Task: estimate the r2SCAN, from the Fermi surface result for Cu₃GeSe₄ (I-42m).
Answer: mean plasma frequency 2.99 eV

Q: What does TASK give for Li₂SnSe₃ (Cmc2₁)?
A: The theoretical min. direct gap minus Eg (TASK mGGA) is 0.00 eV.

Q: What does r²SCAN give for LiZn₂GaS₄ (I-42m)?
A: The bulk modulus B is 63 GPa.

Task: estimate the isotropic Eliashberg theory in r2SCAN result for BaRhCu₂ (R3m).
Answer: superconducting critical temperature Tc (isotropic Migdal–Eliashberg, r2SCAN) 0.0 K

Q: What does r²SCAN give for LaYO3 (R3c)?
A: The G-modulus is 57 GPa and the E is 149 GPa.

Task: estimate the r²SCAN result for ScAu₄In (I-4).
Answer: mean atomic volume 19 Å³/atom

Task: estimate the r2SCAN+rVV10 result for Al₄Se₃S₂ (C2/m).
Answer: D_calc 3.89 g/cm3, energy above the convex hull of competing phases 199 meV atom⁻¹, cohesive energy 4.07 eV atom⁻¹ and electronic DOS g(EF) 0.21 per eV per atom

Q: What does r2SCAN+rVV10 give for Tc₂N (P6₃/mmc)?
A: The G-modulus is 185 GPa and the E is 478 GPa.

Measurements on Ta3Sb (Pm-3n) find a superconducting temperature of 0.7 K (A15).
Q: What does isotropic Eliashberg theory in r2SCAN give for Ta₃Sb (Pm-3n)?
A: The superconducting critical temperature Tc (isotropic Migdal–Eliashberg, r2SCAN) is 0.1 K.

As measured, SnO2 (Pbcn) has a band gap of 3.74 eV (film, optical transmission). As measured, SnO2 (cassiterite, P42/mnm) has a density of 6.99 g/cm³ (gem-quality mineral).
Q: What does r2SCANh give for columbite-type SnO₂?
A: The theoretical lowest direct bandgap is 3.09 eV and the D_calc is 7.11 g/cm3.

Task: estimate the r2SCAN, by a search for non-collinear orders result for DyFe2B2 (Fddd) (remark: 4f moments left out).
Answer: total magnetic moment allowing for noncollinear order 0.00 μB per formula unit

Q: What does r2SCAN+DMFT at 600 K with a fixed double counting, paramagnetic, with an assumed rate for phonons give for RuAs₂O₆ (P4₂/mnm) (double counting: fixed, bands: r2scan, kelvin: 600) (remark: with mostly assumed scattering)?
A: The paramagnetic-state electrical resistivity at 600 K from dynamical mean-field theory is 148 uOhm cm.